Computed values

antimony phosphide (No. 12), at 2 GPa by HSE06 -> average DOS within approximately ±0.2 eV of the Fermi level 0.165 states/eV per atom, mean Fermi velocity ⟨v<sub>F</sub>⟩ 14.25 10⁵ m/s
PbMgSe2 (Cm) by PET-OMat-S (machine-learned potential) -> shear modulus (VRH average) 27.19 GPa, Hill-averaged Young's modulus 69.21 GPa, highest phonon frequency at q = 0 for the cell used in the calculation 220.7 cm^-1, E − E(C2/m ordering) -10.79 meV atom⁻¹, ν<sub>H</sub> 0.273, aggregate compressional wave velocity V<sub>P</sub> 3.700 km/s
TiAuAg (No. 107) by LDA -> V/N 16.0 Å^3/atom
Na<sub>2</sub>MnTeO<sub>6</sub> (No. 146), antiferromagnetic order between adjacent (10-10) planes by PBEsol -> highest spin magnetic moment among all atomic sites 2.651 μ_B, ΔE vs. FM start -7.77 meV per Mn atom
La<sub>2</sub>Ni<sub>3</sub> (No. 164) by r2SCAN -> formation enthalpy -0.22 eV atom⁻¹
antiperovskite Sr<sub>3</sub>GeO (No. 62), (001)-plane biaxial strain: -0.75% by r2SCAN -> length of lattice vector a 7.112 angstrom, b-axis lattice constant 10.05 angstrom, c-axis length 7.175 angstrom, density ρ 4.553 g cm⁻³, mean nearest-neighbour (NN) spacing 2.679 angstrom, minimum first-shell coordination distance d<sub>min</sub> of O 2.550 angstrom [experiment: Sr3GeO (Pnma): a = 7.15, b = 10.1, c = 7.13 Å (X-ray diffraction, on the paper's own axes)]
Co<sub>2</sub>Ir<sub>6</sub>Ni (No. 69) by r2SCAN -> density ρ 18.58 g cm⁻³, mean nearest-neighbour (NN) spacing 2.604 angstrom, length of lattice vector a 3.796 angstrom, b-axis lattice constant 10.98 angstrom, c-axis length 11.41 angstrom, average nearest-neighbor distance at the 12-coordinate Ir site 2.663 angstrom
Cr<sub>3</sub>Al<sub>4</sub>Ga<sub>4</sub> (No. 8) by PBEsol -> formation enthalpy -0.08 eV atom⁻¹
ZrIr2Co (P4/mmm), -3.6% biaxial strain in the (100) plane, other dimensions held by mBEEF -> average DOS within approximately ±0.2 eV of the Fermi level 0.673 states/eV per atom, mean Fermi velocity ⟨v<sub>F</sub>⟩ 4.774 10⁵ m/s, strain energy 80.78 meV atom⁻¹, average of the two in-plane principal stresses (tension taken as positive) -27.20 GPa
NbWMoSe<sub>6</sub> (No. 8), at 3 GPa by rVV10 -> calculated E<sub>gap</sub> 0.00 eV
V<sub>9</sub>O<sub>17</sub> (No. 2) by r2SCAN (remark: doubtful: the cells may differ in a second way, such as a distortion that only some of them made, so their differences needn't come from the stated change) -> average DOS within approximately ±0.4 eV of the Fermi level 0.390 states/eV per atom, highest spin magnetic moment among all atomic sites 1.258 μ_B
PtAl (No. 194) by LDA -> average DOS within approximately ±0.2 eV of the Fermi level 0.244 states/eV per atom, mean Fermi velocity ⟨v<sub>F</sub>⟩ 9.960 10⁵ m/s
Cd2Mg4S3Se3 (P3m1) by r2SCAN -> elastic Debye temperature θ<sub>D</sub> 256.9 K
MgLa2TiO6 (R-3) by MACE-MPA-0 (machine-learned potential) -> V/N 12.4 Å^3/atom [experiment: MgLa2TiO6 (P21/c): volume = 12.10 Å³/atom (diffraction)]
Mo<sub>2</sub>In<sub>2</sub>C (No. 194) by r2SCAN (remark: doubtful: it includes the strain energy of another functional's geometry) -> formation enthalpy -0.06 eV atom⁻¹
CaFeN<sub>3</sub> (No. 63) by PET-OMat-S (machine-learned potential) -> min. optical phonon freq. at Γ (imag. as negative) -77.50 cm^-1
Hf<sub>4</sub>GaGeC<sub>2</sub> (No. 187) by OFR2 -> V/N 15.8 Å^3/atom
Cs3NbO4 (Imm2), +1.5% biaxial strain in the (001) plane by HSE06 -> calculated E<sub>gap</sub> 4.74 eV
HfZr<sub>2</sub>Ni<sub>4</sub>Ge<sub>4</sub> (No. 71), uniaxially strained by -1% along [100] by vdW-DF2 -> calculated E<sub>gap</sub> 0.00 eV
ScSn<sub>2</sub>N<sub>3</sub> (No. 164) by HSE03 -> calculated E<sub>gap</sub> 0.00 eV
MgCd<sub>3</sub>SeTe<sub>3</sub> (No. 156), -3.6% equibiaxial strain in (0001), other strain components zero by PBEsol -> median of the energy distribution of optical transitions 4.551 eV, strain energy 28.25 meV atom⁻¹, average of the two in-plane principal stresses (tension taken as positive) -3.993 GPa
TaTiMn<sub>4</sub>B<sub>2</sub> (No. 38), uniaxially strained by +0.8% along [100] by r2SCAN (remark: doubtful) -> V/N 11.6 Å^3/atom
delafossite silver indium oxide, shear strain of +3.6% between the [11-20] and [0001] directions by BLYP+D3 -> electron band mass 0.28 m0
Hf<sub>2</sub>ZrSnS<sub>8</sub> (No. 1), at 1.5 GPa by r2SCANh -> calculated E<sub>gap</sub> 1.34 eV